DFT results

LDA predicts that fergusonite samarium niobate has a total (electronic + ionic) dielectric constant of 19.5. Experimentally, it has a static permittivity of 18.8 (ceramic, microwave frequency (GHz)).
PBE0 gives double perovskite Ba2MgWO6 in Fm-3m an electronic part of the relative permittivity (εel) of 4.02.
HSE06+D3 predicts that mercury(I) chloride in No. 139 (remark: without LO-TO splitting) has an ω_max(Γ) of 277 cm⁻¹. When it is measured, the highest zone-centre phonon is 279 cm⁻¹ (Raman and infrared spectroscopy).
vdW-DF3-opt2 gives Tl3CuNb2Se12 in No. 14 a formation energy per atom of -0.45 eV atom⁻¹.
r²SCAN+U gives corundum-type Co4Nb2O9 a Co spin moment of 2.59 μ_B. When Co4Nb2O9 (P-3c1) is measured, the ordered moment is 3 μB (for Co, 4.2 K).
revPBE gives La5Si3 in No. 140 a net magnetization of 0.00 Bohr magnetons per atom.
GGA-PBEsol gives tungsten tetrachloride in No. 12 a mean atomic volume of 24.8 Å3/atom.
revPBE+D3 gives strontium copper oxychloride in No. 139 a formation energy per atom of -2.16 eV atom⁻¹.